In experiments on LuBO3 (R-3c), the volume is 11.31 Å³/atom (diffraction).
Task: estimate the PBEsol result for β-LuBO₃.
Answer: volume per atom 11.2 Å³ per atom

Task: estimate the MACE-MPA-0 (machine-learned potential) result for Hg₂STe [R3̄m, #166].
Answer: total energy with respect to the Pmmn structure 12.00 meV per atom

Q: What does PBEsol give for NaNbO₃ [Amm2, #38] (-1% strain applied along the [010] axis)?
A: The me* is 0.47 m0.

Q: What does HSE06@PBE give for RbKCa₂F₆ [Fm3̄m, #225] (+1% strain applied along the [001] axis)?
A: The calculated smallest direct gap is 8.524 eV.